DFT results

* TaPbSe2 [P-6m2]: PET-OMAD-S (machine-learned potential) volume 24 Å³/atom; vs measured: volume = 23.96 Å³/atom (diffraction)
* Hg4Zn6Te5SSe4 [Pm]: PBE volume 29 Å³/atom
* Ga3AlN2P2 [Cm]: PET-MAD-S 1.6+D3(BJ) (machine-learned potential) volume 15 Å³/atom
* Mn2IrGe [F-43m]: MACE-MPA-0 (machine-learned potential) volume 13 Å³/atom
* monoclinic NaOH: SevenNet-0 (machine-learned potential) (remark: doubtful) volume 11 Å³/atom; vs measured: volume = 10.98 Å³/atom (diffraction)
* InGaNAs [P3m1]: PBEsol volume 19 Å³/atom
* YAlO3 [R-3c]: LDA volume 10 Å³/atom; vs measured: YAlO3 (P63/mmc): volume = 12.34 Å³/atom (diffraction)
* BaClBr [P4/nmm]: PET-OMAD-S (machine-learned potential) volume 31 Å³/atom
* In2Al2N3As [Cm]: PBEsol volume 15 Å³/atom
* NaLi5 [P-3m1]: PET-MAD-S 1.6 (machine-learned potential) volume 24 Å³/atom
* orthorhombic NiGe [Pnma]: LDA volume 13 Å³/atom; vs measured: volume = 13.40 Å³/atom (diffraction)
* Nb2SnS [Imm2]: PBE volume 19 Å³/atom
* B2 AuMg [Pm-3m]: EAM (force field) volume 19 Å³/atom; vs measured: volume = 17.48 Å³/atom (diffraction)
* In2Al3GaN6 [Cm]: PET-OMat-S+D3(BJ) (machine-learned potential) volume 12 Å³/atom
* CdSn5O6 [Pmm2]: rVV10 volume 18 Å³/atom
* YScAlN3 [P3m1]: MACE-MPA-0+D3(BJ) (machine-learned potential) volume 11 Å³/atom